Simulation summary

According to r²SCAN, CaCo2 (space group P6_3/mmc) has a heat of formation of 0.19 eV per atom.

At the r²SCAN+U level, CoFe4GeO8 (space group Imm2) shows a computed smallest direct band-gap energy E_g,dir of 0.57 eV.

At the r²SCAN level, Pd3US4 (space group Pm-3n) shows a crystallographic density D_x of 7.62 g/cm³, a signed distance to the hull of all other phases (positive above) of -18 meV per atom, an E_coh of 4.68 eV per atom and an electronic DOS g(E_F) of 0.26 per eV per atom.

At the r²SCAN level, NaFe2O4 (space group Cm) shows a heat of formation of -1.55 eV per atom.

According to r²SCAN, AgCuFe2Te4 (space group I-42m) has a magnetic moment per atom of 0.00 μB per atom.

According to HSE, Li2AuBr3 (space group R-3m) has a computed smallest direct band-gap energy E_g,dir of 4.14 eV.

According to r²SCAN, Zr4As3 (space group I-43d) has an average volume per atom of 19.4 Å3/atom.

At the HSE level, SrHfO3 (space group Im-3) shows a computed smallest direct band-gap energy E_g,dir of 5.74 eV. Experimentally, SrHfO3 (Pnma) has a band gap of 6.1 eV (film, spectroscopic ellipsometry).

According to r²SCAN+rVV10, Eu2SF2 (space group P-3m1) has a heat of formation of -3.46 eV per atom.

At the HSE level, BaBiO2Cl (space group Cmcm) shows a computed smallest direct band-gap energy E_g,dir of 4.39 eV. As measured, it has a band gap of 3.71 eV (powder, UV-vis diffuse reflectance).

According to r²SCAN+U, FeOCl (space group Pmm2) has a magnetic moment per atom of 0.00 μB per atom.

According to HSE, M'-yttrium tantalate has a computed smallest direct band-gap energy E_g,dir of 6.12 eV. Experiment gives YTaO4 (C2/c) a band gap of 5.0 eV (transmittance).

According to r²SCAN+U, NaV2O3 (space group Cmc21) has a crystallographic density D_x of 4.61 g/cm³, a signed distance to the hull of all other phases (positive above) of 44 meV per atom and an electronic DOS g(E_F) of 0.19 per eV per atom.

According to GGA-PBE, SrPtSn (space group Pnma) has a crystallographic density D_x of 8.92 g/cm³, a signed distance to the hull of all other phases (positive above) of -99 meV per atom, an E_coh of 4.29 eV per atom and an electronic DOS g(E_F) of 0.42 per eV per atom.

According to GGA-PBE, Ce3PbP (space group Pm-3m) has a crystallographic density D_x of 7.02 g/cm³, a signed distance to the hull of all other phases (positive above) of 197 meV per atom, an E_coh of 4.54 eV per atom and an electronic DOS g(E_F) of 2.77 per eV per atom.

According to r²SCAN, MoP (space group P-6m2) has a crystallographic density D_x of 7.31 g/cm³, a signed distance to the hull of all other phases (positive above) of -132 meV per atom, an E_coh of 5.22 eV per atom and an electronic DOS g(E_F) of 0.37 per eV per atom. When MoP (P-6m2) is measured, the density is 7.34 g/cm³ (hexagonal, 298 K).